Computed values

RhCu6 in No. 166 / BEEF-vdW / cell volume per atom 12.7 Å^3/atom
C2N4O4S3 in C2/c, at 3 GPa / rVV10 / cell volume per atom 13.1 Å^3/atom; vs experiment: C2N4O4S3 (C2/c) at ambient pressure: volume = 15.61 Å³/atom (293 K, diffraction)